Computed values

crystal & symmetry & system & functional & remark & result & measured \\
\hline
C14 Laves phase Fe$_2$Ti & #194 & -1.5% equibiaxial strain in (0001) & LAK & doubtful & magnetic moment 1.12 μ_B/atom & - \\
WMoP2I2 & Pmc21 & - & rev-vdW-DF2 & - & calculated energy band gap 0.00 eV & - \\
monoclinic WTaSSe$_3$ & #6 & -1.5% axial strain in the [100] direction & r2SCAN+D3(BJ) & - & d$_{max}$ from W to its first coordination shell 2.546 Å; ⟨ε$_⊥$⟩ 0.300 % & - \\
orthorhombic Ni$_8$As$_6$BiSb & #42 & +1.5% axial strain in the [001] direction & GGA-PBE & - & d$_{max}$ from Sb to its first coordination shell 2.573 Å; ⟨ε$_⊥$⟩ -0.534 % & - \\
trigonal AlGa$_2$Sb$_3$ & #156 & - & MACE-MPA-0+D3(BJ) (machine-learned potential) & - & VRH shear modulus G 25.85 GPa; aggregate Young's modulus Y (VRH) 67.35 GPa; c$_{11}$ 99.35 GPa; c$_{12}$ 39.79 GPa; c$_{13}$ 31.75 GPa; c$_{33}$ 106.3 GPa & - \\
In2GaAlO6 & R3 & +3% biaxial strain in the (10-10) plane & GGA-PBEsol & - & lattice constant c 14.16 Å; ρ 6.232 g cm⁻³; average nearest-neighbor distance 1.987 Å; distance from aluminum to the closest atom in its first coordination shell 1.919 Å; d$_{max}$ from Al to its first coordination shell 2.012 Å; out-of-plane strain normal to (10$\bar{1}$0) -2.389 % & - \\
monoclinic SbAlP$_2$ & #8 & - & PET-MAD-S 1.6 (machine-learned potential) & - & atomic volume 24.9 Å³/atom & - \\
tetragonal Nb$_2$LaCuO$_7$ & #119 & - & GGA-PBEsol & doubtful & electronic density of states near the Fermi level (within about 0.4 eV) 0.178 states/eV per atom & - \\
cubic Co$_5$CuTe$_8$ & #216 & - & rSCAN & doubtful: it includes the strain energy of another functional's geometry & E$_f$ -0.12 eV/atom & - \\
wurtzite GaN & P63mc & +0.5% uniaxial strain along [11-20] & GGA-PBE & - & atomic volume 11.8 Å³/atom & unstrained GaN (P63mc): volume = 11.52 Å³/atom (diffraction) \\
rhombohedral TaNbC$_2$ & #160 & - & PET-OMAD-S (machine-learned potential) & - & atomic volume 13.8 Å³/atom & - \\
tetragonal Hf$_2$CaPbO$_6$ & #123 & 3 GPa & GGA-PBEsol & - & electron effective mass m* 0.62 m₀ & - \\
tetragonal Fe$_4$Mn & #139 & - & PET-OMat-S (machine-learned potential) & - & atomic volume 11.1 Å³/atom & - \\
fluorite-type Sn$_2$Pt & #225 & - & GGA-PBE & - & E$_f$ -0.44 eV/atom & - \\
trigonal B$_2$NAs & #156 & in the B$_2$NP lattice & DFT-LDA & - & electronic density of states near the Fermi level (within about 0.2 eV) 0.077 states/eV per atom & - \\
rutile tin(IV) oxide & #136 & -1.6% equibiaxial strain in (001) & GGA-PBE & - & atomic volume 12.3 Å³/atom & unstrained SnO2 (P42/mnm): volume = 11.92 Å³/atom (diffraction) \\
tetragonal Li$_2$ClF & #123 & - & revTPSS & without LO-TO splitting & highest-frequency Γ mode without LO–TO splitting 497 cm⁻¹ & - \\
Cd4SeTe3 & R3m & +2% biaxial strain in the (10-10) plane & bond-order (force field) & - & energy difference ΔE with respect to the unstrained lattice 5.289 meV/atom; mean in-plane normal stress in the tension-positive convention 1.299 GPa & - \\
alpha-mercury diiodide & - & +2.4% equibiaxial strain in (001) & PBEsol0 & - & calculated energy band gap 2.46 eV & unstrained HgI2 (tetragonal, P42/nmc): band gap = 2.13 eV (300 K, direct) \\
cubic SnPtY & #216 & - & SCAN & doubtful: it includes the strain energy of another functional's geometry & E$_f$ -1.28 eV/atom & - \\
2H-tungsten(IV) selenide & - & -2% equibiaxial strain in (0001) & PBE+D3(BJ) & - & a-axis lattice constant 3.212 Å; lattice constant c 12.87 Å; ρ 9.869 g cm⁻³; average nearest-neighbor distance 2.523 Å; distance from selenium to the closest atom in its first coordination shell 2.523 Å; d$_{max}$ from Se to its first coordination shell 2.523 Å & unstrained WSe2 (P63/mmc): a = 3.29, c = 12.97 Å (diffraction); unstrained WSe2 (hexagonal, P63/mmc): density = 9 g/cm³ \\
SnS (stannous sulfide) & - & freestanding sheet & PW91 & - & m$_h$* (harmonic average over directions) 0.864 m₀ & - \\
rhombohedral InSc$_2$YN$_4$ & #160 & -2.4% equibiaxial strain in (0001) & DFT-LDA & - & m$_h$* (harmonic average over directions) 0.401 m₀ & - \\
rhombohedral SnCaNCl & #160 & in the PbSnNCl lattice & PBE+D3(BJ) & - & calculated energy band gap 1.38 eV & - \\